Compound	Symmetry	Case	observed	Functional	Remark	Volume per atom [Å^3/atom]
FeSi-type OsSi	P213	-	volume 13.22 Å³/atom (diffraction)	r2SCAN	-	13.5
HfSnO4	No. 65	biaxially strained by -0.8% in the (010) plane	-	PET-OMat-S (machine-learned potential)	-	12.5
Cd2TeSe	No. 115	biaxially strained by -3.6% in the (110) plane	-	Stillinger-Weber (force field)	-	29.5
TaNb3Co8	P-4m2	-1% biaxial strain in the (001) plane	-	MACE-MPA-0 (machine-learned potential)	-	12.7
NbMnCoAl	No. 216	-	-	PBEsol	-	12.7
Co2Zn2Nb2O9	No. 165	-	-	PBE+U	-	11.4
GaB5N6	No. 189	biaxially strained by -1.6% in the (11-20) plane	-	SevenNet-0+D3(BJ) (machine-learned potential)	doubtful: it relaxed to a cell whose proportions differ from the given one's by over 8%	10.1
RbHg4As3	No. 123	-	-	PBEsol	-	24.2